Comparing methods with experiment: lattice constant a

### double perovskite Ba2LuRuO6
| source | value | notes |
|---|---|---|
| HSE | 8.281 Å | calculated |
| lab | 8.272 Å | diffraction |

### EuOBr (P4/nmm)
| source | value | notes |
|---|---|---|
| GGA-PBEsol | 3.878 Å | calculated |
| rev-vdW-DF2 | 3.937 Å | calculated |
| lab | 3.908 Å | - |

### BaAgSb (P63/mmc)
| source | value | notes |
|---|---|---|
| r²SCAN | 4.861 Å | calculated |
| GGA-PBEsol | 4.796 Å | calculated |
| lab | 4.837 Å | diffraction |

### trigonal Cs3Bi2Cl9 (P-3m1)
| source | value | notes |
|---|---|---|
| HSE | 7.803 Å | calculated |
| lab | 7.671 Å | trigonal high-temperature modification, single crystal, 298 K, single-crystal X-ray diffraction |